Calculations on orthorhombic ScLiAlSn (Pmmm) with SevenNet-l3i5 (machine-learned potential) (remark: doubtful: it relaxed to a cell whose proportions differ from the given one's by over 8%) yield a lowest optical phonon at the zone centre (negative if imaginary) of 109.4 cm⁻¹.

Calculations on trigonal Hf₆CO₂ (P3̄1m) with HISS yield a volume of 15.5 Å³ per atom.

With PET-OMAD-S (machine-learned potential), we obtain for orthorhombic KCNS (+1% uniaxial strain along [100]) a volume of 20.6 Å³ per atom. Measurements on unstrained KCNS (Pbcm) find a volume of 20.93 Å³/atom (diffraction).

With r2SCAN, we obtain for rhombohedral VTa₃C₃Si (R3m) a theoretical band gap of 0.00 eV.